Computed values

DFT-PBEsol gives rhombohedral Li2TaNbO6 (R3, No. 146) a theoretical maximum gap around the Fermi energy of 3.411 eV and a theoretical energy separation between the highest filled and lowest empty states of 3.411 eV.
DFT (r2SCAN) predicts that beta-Si3N4 has a theoretical maximum gap around the Fermi energy of 4.998 eV and a theoretical energy separation between the highest filled and lowest empty states of 4.998 eV. As measured, Si3N4 (amorphous) has a band gap of 5.0 eV (298 K).
hybrid DFT (HSE06) predicts that trigonal TiSiC2 (P3m1, No. 156) has a theoretical maximum gap around the Fermi energy of 1.808 eV and a theoretical energy separation between the highest filled and lowest empty states of 1.808 eV.
HSE06@PBE predicts that MgCd2Zn2S5 (Cm) has a theoretical maximum gap around the Fermi energy of 2.674 eV and a theoretical energy separation between the highest filled and lowest empty states of 2.674 eV.
HSE03 gives monoclinic ordered Ge1.5Si1.5N4 (Cc, No. 9) a theoretical maximum gap around the Fermi energy of 4.349 eV and a theoretical energy separation between the highest filled and lowest empty states of 4.349 eV.
DFT-PBEsol gives neutral antisite selenium on the sulfur sublattice (Se_S) in tetragonal Zn4Se2TeS (I-42m, No. 121) (periodic cell with 32 atoms) a theoretical maximum gap around the Fermi energy of 1.292 eV and a theoretical energy separation between the highest filled and lowest empty states of 1.292 eV.
HSE06@PBE predicts that a neutral oxygen interstitial (O_i) in trigonal GeBi3SbTe7 (P3m1, No. 156) (periodic cell with 36 atoms) has a theoretical maximum gap around the Fermi energy of 0.668 eV and a theoretical energy separation between the highest filled and lowest empty states of 0.668 eV.
DFT-PBEsol predicts that monoclinic GaAl2B2N5 (Cm, No. 8) has a theoretical maximum gap around the Fermi energy of 2.902 eV and a theoretical energy separation between the highest filled and lowest empty states of 2.902 eV.
SCAN gives neutral antisite bismuth on the tellurium sublattice (Bi_Te) (next to 3 Bi and 3 Sb) in a sheet of BiSbTe3 (periodic cell with 20 atoms) (remark: doubtful: the moment doesn't fit the electron count, so bands are partly filled on this k-mesh) a theoretical maximum gap around the Fermi energy of 0.518 eV and a theoretical energy separation between the highest filled and lowest empty states of 0.000 eV.
HSEsol gives In3GaN4 (P3m1) a theoretical maximum gap around the Fermi energy of 0.971 eV and a theoretical energy separation between the highest filled and lowest empty states of 0.971 eV.
HSE06@PBE gives hexagonal LiO (P63/mmc) a theoretical maximum gap around the Fermi energy of 4.344 eV and a theoretical energy separation between the highest filled and lowest empty states of 4.344 eV. When it is measured, the optical gap is 3.0 eV (powder, 295 K, UV/Vis diffuse reflectance).
DFT-PBEsol gives a substitutional lead impurity at the indium site (Pb_In) in tetragonal InGa3Al2N6 (P-4m2, No. 115) (1/4 substitution) a theoretical maximum gap around the Fermi energy of 1.060 eV and a theoretical energy separation between the highest filled and lowest empty states of 0.000 eV.